Computed values

Compound & Space group & System & Theory & Remark & Result & observed \\
\hline
scandium aluminate & Pm-3m, No. 221 & - & LDA & - & formation energy -3.25 eV per atom & - \\
α-boron & R-3m, No. 166 & at a pressure of 2.5 GPa & PBEsol & - & volume 7.1 Å³ per atom & B (R-3m) at ambient pressure: volume = 7.32 Å³/atom (diffraction) \\
Cs2WO2S2 & C2/c & -1.5% biaxial strain in the (001) plane & HSE06 & - & theoretical band gap 3.64 eV & - \\
SrCaTi2O6 & Pmc2_1, No. 26 & - & PBEsol & without LO-TO splitting & highest zone-center phonon frequency 812 cm⁻¹ & - \\
AlInW2O8 & P-3m1, No. 164 & - & HSE06 & - & volume 17.0 Å³ per atom & - \\
Rh8CoNi & P2/m, No. 10 & - & r2SCAN & - & density of states within about 0.4 eV of the Fermi level 1.242 states/eV per atom; spin polarisation near the Fermi level -6.92 %; largest spin moment on one atom 2.177 μB & - \\
AlIn3NP3 & Cm, No. 8 & sheared by +3.6% between the [100] and [010] axes & PET-MAD-S 1.6 (machine-learned potential) & - & energy relative to the unstrained cell 2.556 meV/atom; shear stress 1.097 GPa & - \\
Ta4CuGa & I422, No. 97 & - & PBEsol & without LO-TO splitting & highest zone-center phonon frequency 282 cm⁻¹ & - \\
BaCaMgAu2 & I-4m2 & - & PBEsol & - & elastic constant C33 70.98 GPa; elastic constant C44 10.10 GPa; Drude plasma energy (mean over directions) 3.900 eV; Drude plasma energy (in the basal plane) 3.863 eV; Drude plasma energy (along c) 3.972 eV; resistivity times mean free path, ρλ (mean over directions) 16.72 10⁻¹⁶ Ω m² & - \\
cadmium orthogermanate & I-42m, No. 121 & - & PBEsol & without LO-TO splitting & highest zone-center phonon frequency 721 cm⁻¹ & - \\
Sr6AlFeO2 & Fm-3m, No. 225 & -1.5% strain along [111], no Poisson relaxation & r2SCAN & - & density of states within about 0.2 eV of the Fermi level 0.505 states/eV per atom; spin polarisation near the Fermi level -54.77 %; largest spin moment on one atom 2.766 μB & - \\
Ag2CO3 & P21/m & +1.5% biaxial strain in the (010) plane, other dimensions held & r2SCAN & without LO-TO splitting & highest zone-center phonon frequency 1503 cm⁻¹ & - \\
Cd4HgZnS6 & P3m1, No. 156 & cell parameters taken from Cd4HgZnSe6 & RS-DDH & - & theoretical smallest direct gap 1.490 eV & - \\
LuZnPO & R-3m, No. 166 & cell parameters taken from LaZnPO & PBEsol & doubtful & mean electronic relative permittivity 9.163; long-wavelength refractive index (mean over directions) 3.027 & - \\
HfTaMg2 & P4/mmm & - & r2SCAN & - & resistivity times mean free path, ρλ (in the basal plane) 8.538 10⁻¹⁶ Ω m²; resistivity times mean free path, ρλ (along c) 16.09 10⁻¹⁶ Ω m² & - \\
TiAgAl2 & P4/mmm & - & OFR2 & - & volume 15.9 Å³ per atom & - \\
Au2In2SnSb & R3m, No. 160 & - & PBEsol & without LO-TO splitting & highest zone-center phonon frequency 131 cm⁻¹ & - \\
Ta2GeC & P6_3/mmc, No. 194 & - & PBEsol & - & bulk modulus 226 GPa & - \\
CsKCd2OSe2 & Cm, No. 8 & - & PBEsol & - & mean electronic relative permittivity 5.206; long-wavelength refractive index (mean over directions) 2.282 & - \\
Nb6IrRh & Pm-3, No. 200 & - & SCAN & - & density of states within about 0.4 eV of the Fermi level 0.707 states/eV per atom & - \\
Cd4Cu4S7Se & P3m1, No. 156 & - & PBEsol & without LO-TO splitting & highest zone-center phonon frequency 317 cm⁻¹ & - \\
W4Se3STe4 & Pm, No. 6 & - & optB88-vdW & - & hole mass (harmonic mean over directions) 0.874 m_e; energy of mixing from WSTe and WSeTe in the R3m structure -0.126 meV/atom & - \\
RbCl2F & P4/mmm, No. 123 & +1% strain along [100], no Poisson relaxation & LDA & - & energy relative to the unstrained cell 0.008 meV/atom; uniaxial stress, positive in tension 0.371 GPa & - \\
SnCl3Br & Pmn2_1, No. 31 & - & HSE06+D3(BJ) & - & theoretical smallest direct gap 4.354 eV & - \\